## Hf5Gd2B10C3 (Cmmm)
r2SCAN meta-GGA results
volume: 11.0 Å³ per atom

## Mo3Li2F12 (P21/c)
r2SCAN+U results
largest atomic moment: 1.64 μB
magnetisation: 0.00 T
lead of parallel spins over the best other order: -6.8 meV per magnetic atom

## AlMnCl5 (C2/c)
r2SCAN+U results
formation energy: -1.69 eV per atom

## EuF2 (Pnma)
r2SCAN meta-GGA results
volume: 14.7 Å³ per atom
experiment: EuF2 (Fm-3m): volume = 16.23 Å³/atom (diffraction)